Crystal, Space group, System, Functional, Result, experiment
Zn6SSeTe4, "Cm, monoclinic", -, Stillinger-Weber (force field), shear modulus (Hill average) 16.00 GPa; Young's modulus (Hill average) 42.68 GPa; Poisson's ratio (Hill average) 0.334; longitudinal speed of sound in a polycrystal 3.648 km/s; transverse speed of sound in a polycrystal 1.821 km/s; elastic Debye temperature 197.8 K, -
IrPb2, "C2/m, monoclinic", -, MACE-MPA-0 (machine-learned potential), shear modulus (Hill average) 21.51 GPa; Young's modulus (Hill average) 58.85 GPa; Poisson's ratio (Hill average) 0.368; longitudinal speed of sound in a polycrystal 2.702 km/s; transverse speed of sound in a polycrystal 1.234 km/s; elastic Debye temperature 144.0 K, -
Na2Li2SeTe, "P4mm, tetragonal", -, SevenNet-0 (machine-learned potential), shear modulus (Hill average) 13.24 GPa; Young's modulus (Hill average) 33.45 GPa; elastic constant C11 45.94 GPa; elastic constant C12 8.00 GPa; elastic constant C13 16.01 GPa; elastic constant C33 40.41 GPa, -
PbCdSSe, "R-3m, rhombohedral", -, PET-MAD-S 1.6 (machine-learned potential), shear modulus (Hill average) 25.81 GPa; Young's modulus (Hill average) 67.89 GPa; elastic constant C11 90.22 GPa; elastic constant C12 46.27 GPa; elastic constant C13 45.76 GPa; elastic constant C33 94.40 GPa, -
pyrite-type platinum diphosphide, -, -, DFT (r2SCAN), shear modulus (Hill average) 133.4 GPa; Young's modulus (Hill average) 325.2 GPa; elastic constant C11 437.7 GPa; elastic constant C12 69.79 GPa; elastic constant C44 107.4 GPa, -
Hf3MoN3, "R3m, rhombohedral", -, PET-MAD-S 1.6 (machine-learned potential), shear modulus (Hill average) 98.05 GPa; Young's modulus (Hill average) 253.8 GPa; elastic constant C11 323.0 GPa; elastic constant C12 131.2 GPa; elastic constant C13 146.3 GPa; elastic constant C33 359.2 GPa, -
C8H14O6Te2, "P-1, triclinic", -, rVV10, shear modulus (Hill average) 5.15 GPa; Young's modulus (Hill average) 14.16 GPa; Poisson's ratio (Hill average) 0.374, -
Al5As3Se3, "Pmm2, orthorhombic", -, SevenNet-0 (machine-learned potential), shear modulus (Hill average) 24.38 GPa; Young's modulus (Hill average) 62.13 GPa; Poisson's ratio (Hill average) 0.275; longitudinal speed of sound in a polycrystal 4.628 km/s; transverse speed of sound in a polycrystal 2.580 km/s; elastic Debye temperature 294.1 K, -
Ta2FeZn, P4/mmm, -, MACE-MPA-0 (machine-learned potential), shear modulus (Hill average) 48.82 GPa; Young's modulus (Hill average) 133.4 GPa; elastic constant C11 206.5 GPa; elastic constant C12 135.6 GPa; elastic constant C13 146.5 GPa; elastic constant C33 234.5 GPa, -
lead(II) molybdate, "I41/a, tetragonal", under 16 GPa, PET-MAD-S 1.6 (machine-learned potential), shear modulus (Hill average) 20.35 GPa; Young's modulus (Hill average) 58.17 GPa; elastic constant C11 192.9 GPa; elastic constant C12 156.3 GPa; elastic constant C13 104.0 GPa; elastic constant C33 154.9 GPa, "PbMoO4 (I41/a) at ambient pressure: C11 = 108 GPa (experiment of Gabrielyan 1975); PbMoO4 (I41/a) at ambient pressure: Young's modulus = 66 GPa, C12 = 68 GPa (ultrasound velocities), C13 = 52 GPa (single crystal); PbMoO4 (wulfenite, I41/a) at ambient pressure: shear modulus = 24.5 GPa (single crystal, 298 K, isotropic average), C33 = 95 GPa (single crystal, 298 K)"
YScNb2Si2, "Ima2, orthorhombic", -, SevenNet-0 (machine-learned potential), shear modulus (Hill average) 24.81 GPa; Young's modulus (Hill average) 69.19 GPa; Poisson's ratio (Hill average) 0.394; longitudinal speed of sound in a polycrystal 5.187 km/s; transverse speed of sound in a polycrystal 2.168 km/s; elastic Debye temperature 270.3 K, -
Cs2LiSbCl6, "Fm-3m, cubic", -, DFT (r2SCAN), shear modulus (Hill average) 12.72 GPa; Young's modulus (Hill average) 32.36 GPa; elastic constant C11 38.49 GPa; elastic constant C12 16.24 GPa; elastic constant C44 13.91 GPa, -